Simulation summary

cubic barium titanium oxide (Pm3̄m), +5.4% shear deformation between [001] and [110] by HSE -> calculated E_gap 2.98 eV [expt.: unstrained BaTiO3 (Pm-3m): band gap 3.41 eV (thermal gap from high-temperature equilibrium conductivity (above 600 C), conductivity minimum vs PO2)]
monoclinic ordered Ti₀.₅Zr₀.₅Te₂ (P2/m), ε_[010] = +2.4%, uniaxial by rev-vdW-DF2 -> calculated E_gap 0.00 eV
monoclinic ordered In₀.₇₅Ga₀.₂₅Sb (Pm) by GGA-PBE -> calculated E_gap 0.00 eV
orthorhombic bismuthyl bromide (Pnma) by r2SCAN+D3(BJ) -> calculated E_gap 3.12 eV [expt.: BiOBr (P4/nmm): optical gap 2.64 eV (powder, indirect, diffuse reflectance Tauc plot)]
4H-ZnS (P63mc) by HSE06@PBE -> calculated E_gap 3.35 eV [expt.: band gap 3.85 eV (4H)]
cubic ordered BaZr₀.₅Ti₀.₅O₃ (Fm3̄m) by HSE -> calculated E_gap 3.75 eV [expt.: BaZr0.5Ti0.5O3 (alloy, Pm-3m): band gap 3.3 eV (diffuse reflectance)]
triclinic AuIn₂Sb₂ (P1̄) by GGA-PBEsol -> calculated E_gap 0.00 eV
tetragonal zirconium oxide by vdW-DF-cx -> calculated E_gap 3.98 eV [expt.: band gap 5.8 eV (tetragonal)]
trigonal ordered In₀.₅Ga₀.₃₇₅Al₀.₁₂₅N (P3m1), -0.5% isotropic strain within the (112̄0) plane by vdW-DF-cx (remark: doubtful: the gap is so narrow that the bands may be crossed or inverted) -> calculated E_gap 0.12 eV
tetragonal Tl₂CdSnTe₄ (I4̄2m), ε_[110] = +1.5%, uniaxial by WC -> calculated E_gap 0.42 eV
orthorhombic HfTiN (Pmn2₁), [010] axis strained by +1.6%, remaining dimensions unchanged by LDA -> calculated E_gap 0.00 eV
trigonal ordered Cd₀.₅Hg₀.₅Se (P3m1) by TASK -> calculated E_gap 0.77 eV
monoclinic Ba₂LaTaO₆ (C2/m), +1% isotropic strain within the (001) plane by GGA-PBEsol -> calculated E_gap 3.57 eV
rhombohedral ordered AgTa₀.₅Nb₀.₅O₃ (R3) by HSE06@PBE -> calculated E_gap 3.64 eV
monoclinic Ge₃Hf₃N₈ (Cc) by PW91 -> calculated E_gap 2.27 eV
hexagonal silicon dioxide (P6₃22), pressurized to 2 GPa by HSE06@PBE -> calculated E_gap 7.34 eV [expt.: SiO2 (phase not stated) at ambient pressure: band gap 9.0 eV (300 K)]
monoclinic ordered Cd₀.₅Hg₀.₅S (Cm), ε_[100] = +0.5%, uniaxial by HSE06@PBE -> calculated E_gap 1.17 eV
monoclinic BaNi₂As₂ (C2/m), +2.4% isotropic strain within the (001) plane by GGA-PBE -> calculated E_gap 0.00 eV [expt.: unstrained BaNi2As2 (C2/m): band gap 0 eV (a metal, no gap)]
B2 LuAu (Pm3̄m), +3% isotropic strain within the (001) plane by WC -> calculated E_gap 0.00 eV [expt.: unstrained LuAu (CsCl type, Pm-3m): band gap 0 eV (a metal, no gap)]
tetragonal TiVO₄ (I4̄m2), pressurized to 16 GPa by GGA-PBE -> calculated E_gap 0.00 eV
Cs5RbBr6 (P2/m), -2.4% uniaxial strain along [100] by GGA-PBE -> calculated E_gap 4.18 eV
VMo2CrN4 (P-6m2), +1.8% shear strain between [11-20] and [0001] by LDA -> calculated E_gap 0.00 eV
ZrVS4 (Pc), no spin by B3LYP -> calculated E_gap 0.00 eV
GdNiSb (F-43m) by HSE -> calculated E_gap 0.38 eV
thortveitite-type magnesium pyroarsenate (C2/m), +2% isotropic strain within the (001) plane by GW (G0W0@PBE) -> calculated E_gap 5.50 eV
monoclinic Mg₄PdZn (C2/m) by LDA -> calculated E_gap 0.00 eV
half-Heusler TaFeSb (F-43m), -0.5% biaxial strain in the (001) plane by WC -> calculated E_gap 0.83 eV [expt.: unstrained TaFeSb (F-43m): band gap 0.53 eV (room-temperature FTIR reflectance)]
ε-indium monoselenide (P6̄m2) by GW (G0W0@PBEsol) -> calculated E_gap 0.84 eV [expt.: band gap 1.31 eV (4 K, near-band-edge photoluminescence peak)]
orthorhombic ordered In₀.₅Ga₀.₅N (Pmc2₁) by optB88-vdW -> calculated E_gap 0.40 eV [expt.: In0.5Ga0.5N (alloy, wurtzite, P63mc): band gap 1.75 eV (film, 295 K, optical absorption)]
tetragonal ordered Sn₀.₂₅Si₀.₂₅Ge₀.₅ (P4̄m2) by LDA (remark: doubtful: the gap is so narrow that the bands may be crossed or inverted) -> calculated E_gap 0.03 eV
InBi (P4/nmm), +0.5% biaxial strain in the (001) plane by GGA-PBE -> calculated E_gap 0.00 eV
tetragonal ordered GaP₀.₅Sb₀.₅ (P4̄m2) by WC -> calculated E_gap 0.00 eV